{"formula": "berthierite (FeSb2S4)", "sg": "Pnma", "case": "+2.4% biaxial strain in the (001) plane", "xc": "PET-OMAD-S (machine-learned potential)", "energy difference ΔE with respect to the unstrained lattice [meV per atom]": 7.213, "avg. in-plane stress (+ = tension) [GPa]": 2.399}
{"formula": "diamond-cubic Ge", "measured": "bulk modulus 77 GPa (diamond cubic)", "xc": "GGA-PBE", "bulk modulus K [GPa]": 60}